We ran rVV10 on C4H8N2O2Se [P-1, No. 2] (uniaxially strained by +1.5% along [010]) and found that its V/N is 10 Å³ per atom. We ran HSE06+D3 on chrysene (C18H12) (under an applied pressure of 0.5 GPa) and found that its V/N is 9 Å³ per atom. In the lab, C18H12 (C2/c) at ambient pressure shows a volume of 9.49 Å³/atom (125 K, diffraction).